Crystal	Space group	System	Theory	Remark	Result	expt.
BaY2Te4	I-42d, #122	-	HSE06	-	calculated minimum direct energy gap 1.83 eV	-
Zn4InAlAs2Se4	C2, #5	-	r2SCAN	-	hydrogenic donor binding energy 13.8 meV; effective Bohr radius of a hydrogenic donor 48.5 Å; total (electronic + ionic) dielectric constant ε0 for screening of a point charge 10.7	-
SrCaHf2O6	P42mc, #105	-	r2SCAN+rVV10	-	rigidity modulus 99 GPa; modulus of elasticity in tension 250 GPa	-
Si3(BO3)4	I-43d, #220	-	r2SCAN	-	ρ_calc 2.02 g/cc; energy relative to competing phases 28 meV atom⁻¹; cohesive energy (E_coh) 6.58 eV atom⁻¹	-
Ti17S18	C2, #5	-	r2SCAN	the magnetic order is undecided	largest local moment 0.43 μ_B; μ_0M_s 0.00 T; abs((N_↑ − N_↓)/(N_↑ + N_↓)) at EF 0.00 %; energy by which FM order is favored over the best competing order -3 meV per magnetic atom	-
TaNb3Fe4Ru4Al4	P-43m, #215	-	HSE06	-	bandgap calculated with spin–orbit coupling (SOC) 0.76 eV	-
Ba6V3SbO16	R3m	-	r2SCAN	-	cell volume per atom 16.3 Å3/atom	-
Cs4ZnSe3	P21/m	neutral Zn vacancy, Zn-rich	r2SCAN	-	defect formation energy 2.33 eV	-
CsInF3	Fm-3m, #225	-	PBEsol	-	cell volume per atom 20.4 Å3/atom	-
Y8N7F	Fm-3m, #225	-	r2SCAN	-	total magnetic moment per atom 0.00 μB per atom	-
VO	C2/m	-	r2SCAN+U	-	cell volume per atom 10.7 Å3/atom	VO (Fm-3m): volume = 8.57 Å³/atom (diffraction)
Be49C17N10	R3m, #160	-	r2SCAN	-	total magnetic moment per atom 0.00 μB per atom	-
RuPdGa2	Pmma, #51	-	r2SCAN	-	formation enthalpy -0.49 eV atom⁻¹	-
CuO	P21/c	-	r2SCAN+U+rVV10	-	ρ_calc 6.47 g/cc; energy relative to competing phases 19 meV atom⁻¹	CuO (C2/c): density = 6.4 g/cm³ (293 to 298 K)
MgNiSc2Te4	Fd-3m, #227	-	r2SCAN+rVV10	-	total magnetic moment per atom 0.00 μB per atom	-
Fe2RuRh3Sn2	Pn-3m	(211) surface	r2SCAN	-	surface energy per unit area 1.68 J/m^2	-
La6Cu5Sb8(112) slab	I-4, #82	-	PBEsol	-	surface energy per unit area 1.03 J/m^2	-
Gd16NbSi7O40	P1	-	r2SCAN	the magnetic order is undecided	largest local moment 6.87 μ_B; μ_0M_s 0.01 T	-
Na3Pr2YO6	C2/m, #12	-	r2SCAN+rVV10	-	formation enthalpy -2.92 eV atom⁻¹	-
BiTe2(11-20) slab	P-3m1, #164	-	rev-vdW-DF2	-	vacuum work function 4.57 eV	-
Bi2W2O9	Pbcn	(100) surface	r2SCAN	-	surface energy per unit area 0.91 J/m^2	-
MgIn2GeSb4	I-42m, #121	-	r2SCAN+rVV10	-	formation enthalpy -0.15 eV atom⁻¹	-
CeCu4Ag	F-43m	-	r2SCAN	-	ρ_calc 9.01 g/cc; energy relative to competing phases -20 meV atom⁻¹; cohesive energy (E_coh) 3.89 eV atom⁻¹; total DOS at the Fermi energy 0.64 per eV per atom	-
Cu2ReCl6	P-1	-	r2SCAN+rVV10	-	ρ_calc 4.65 g/cc; cohesive energy (E_coh) 3.48 eV atom⁻¹	-
TaW8Pt	P4/nmm	-	r2SCAN	-	total magnetic moment per atom 0.00 μB per atom	-
Pd2AlSi	P21	(210) surface	r2SCAN	-	surface energy per unit area 1.16 J/m^2	-
ilmenite-type CaSnO3	-	-	B3LYP	-	total magnetic moment per atom 0.00 μB per atom	-
Ta7InTe2	P4/mmm	-	r2SCAN+rVV10	-	total magnetic moment per atom 0.00 μB per atom	-
double perovskite La2NiOsO6	-	-	r2SCAN	-	largest local moment 1.58 μ_B; μ_0M_s 0.00 T; energy by which FM order is favored over the best competing order -45 meV per magnetic atom	-
Fe5Ga2Si	I4/mmm, #139	-	r2SCAN	-	largest local moment 2.62 μ_B; μ_0M_s 0.00 T; abs((N_↑ − N_↓)/(N_↑ + N_↓)) at EF 0.00 %; energy by which FM order is favored over the best competing order -37 meV per magnetic atom	-
BaCa3(O2)4	P2/c, #13	-	r2SCAN	-	cell volume per atom 13.7 Å3/atom	-
Ni6RuZn	P-6m2, #187	-	r2SCAN	-	ρ_calc 9.56 g/cc; energy relative to competing phases 64 meV atom⁻¹; cohesive energy (E_coh) 4.46 eV atom⁻¹; total DOS at the Fermi energy 0.87 per eV per atom	-